CdZn4S5 (space group I-4), temperature: 300; Boltzmann equation in r²SCAN; r2SCAN BTE lattice thermal conductivity at 300 K, averaged over x, y and z 13.68 W m⁻¹ K⁻¹; κ_lat along the lowest-conductivity axis (T = 300 K, r²SCAN) 12.8 W m⁻¹ K⁻¹; highest-to-lowest directional ratio of lattice thermal conductivity κ_l at 300 K obtained by solving the BTE with r2SCAN force constants 1.10; mean relative phonon linewidth at 300 K (BTE, r2SCAN) 1.51 %; relative coherence contribution to the lattice thermal conductivity at 300 K (BTE, r2SCAN) 1.10 %
Ca3BaSiN4 (space group I41/a); HSE06 hybrid DFT; formation enthalpy -0.98 eV atom⁻¹
Al2Ti4ON (space group P-3m1); r2SCAN meta-GGA; formation enthalpy -1.44 eV atom⁻¹
Co9Sc2Th (space group R-3m); r²SCAN+DMFT at 600 K with a fixed double counting; sensitivity of the electrical resistivity to a factor-of-ten decrease in the assumed scattering rate 53 %
Hf2BC(101) (space group Cmcm); r2SCAN meta-GGA; workfunction 3.80 eV
CsSrHg4 (space group P6/mmm); r²SCAN with the coupling to phonons; Sommerfeld constant γ from r2SCAN 12.95 mJ/(mol K²)
Sn2Ca6NF (space group Fm-3m); r2SCAN meta-GGA; highest principal lattice thermal conductivity (LTC) at 300 K from an r2SCAN phonon BTE calculation 3.48 W m⁻¹ K⁻¹
BiAsTeSe2 (space group R3m); r²SCAN+rVV10; formation enthalpy -0.23 eV atom⁻¹
MnGe2Te4 (space group R-3m); r²SCAN, for the best-conducting or the mean polarisation (remark: above a zero of ε1 at 0.60 eV that is too damped to count); lowest plasmon excitation energy (polarization-averaged or polarized along the best-conducting direction) 16.81 eV
Ca2Ge3O8 (space group C2/m); r2SCAN meta-GGA; static dielectric constant ε_0 10.3
Fe13Ge2 (space group C2/m), (111) surface; r2SCAN meta-GGA; specific surface energy 2.35 J m-2
NpSb (space group P4/mmm); r2SCAN meta-GGA; cell volume per atom 28.1 A^3/atom [measured: NpSb (Fm-3m): volume = 30.58 Å³/atom (diffraction)]